{"formula": "AsBi7Te4", "sg": "No. 156", "xc": "GFN1-xTB (tight binding)", "mean atomic volume [Å3/atom]": 29.9}
{"formula": "B2 AlRu", "case": "+1% biaxial strain in the (111) plane", "xc": "CHGNet 0.3.0 (machine-learned potential)", "mean atomic volume [Å3/atom]": 13.6, "lab value": "unstrained AlRu (Pm-3m): volume 13.39 Å³/atom (diffraction)"}
{"formula": "elpasolite AlF6NaRb2", "sg": "No. 225", "xc": "PET-MAD-S 1.6 (machine-learned potential)", "mean atomic volume [Å3/atom]": 14.1}
{"formula": "HfSi4TiZr2", "sg": "No. 6", "case": "-2% biaxial strain in the (001) plane", "xc": "PET-OMAD-S (machine-learned potential)", "mean atomic volume [Å3/atom]": 16.0}
{"formula": "AlGa3In2P6", "sg": "No. 8", "xc": "DFT-LDA", "mean atomic volume [Å3/atom]": 19.6}
{"formula": "Si4TaTi3", "sg": "No. 47", "case": "+0.8% biaxial strain in the (001) plane", "xc": "DFT-LDA", "mean atomic volume [Å3/atom]": 14.3}
{"formula": "HfO8TiW2", "sg": "No. 47", "case": "-2.4% biaxial strain in the (010) plane", "xc": "PET-OMat-S (machine-learned potential)", "remark": "doubtful: it relaxed to a cell whose proportions differ from the given one's by over 8%", "mean atomic volume [Å3/atom]": 11.6}
{"formula": "FePtNi2", "sg": "R-3m", "case": "-1% uniaxial strain along [0001]", "xc": "SevenNet-l3i5 (machine-learned potential)", "mean atomic volume [Å3/atom]": 12.4}